When Hf3GeO8 (Pmmm) is calculated with vdW-DF-cx, the atomic volume is 11.9 Å³ per atom.
Experimentally, unstrained Cu3N (Pm-3m) has a volume of 13.87 Å³/atom (diffraction). We ran MACE-MPA-0 (machine-learned potential) on cubic copper(I) nitride (+1.6% biaxial strain in the (110) plane) and found that its atomic volume is 14.1 Å³ per atom.
We ran PBEsol on PtAu2Hg (Cmm2) and found that its atomic volume is 17.2 Å³ per atom.
When NaBr (Fm-3m) is measured, the volume is 26.65 Å³/atom (305 K, diffraction). When rocksalt sodium bromide is calculated with AFQMC, the atomic volume is 25.9 Å³ per atom.
When ordered Mg0.2Hg0.4Zn0.4Te (R3m) is calculated with r2SCAN, the atomic volume is 32.3 Å³ per atom.
In the lab, MnCr2S4 (Fd-3m) shows a volume of 18.45 Å³/atom (diffraction). We ran PET-OMat-S (machine-learned potential) on MnCr2S4 (P-1) (remark: doubtful) and found that its atomic volume is 17.6 Å³ per atom.
When tungsten diarsenide (C2/m) (-1.2% biaxial strain in the (010) plane) is calculated with r2SCAN, the atomic volume is 16.8 Å³ per atom.
We ran PBEsol on Ti3VC4 (Pm-3m) and found that its atomic volume is 9.6 Å³ per atom.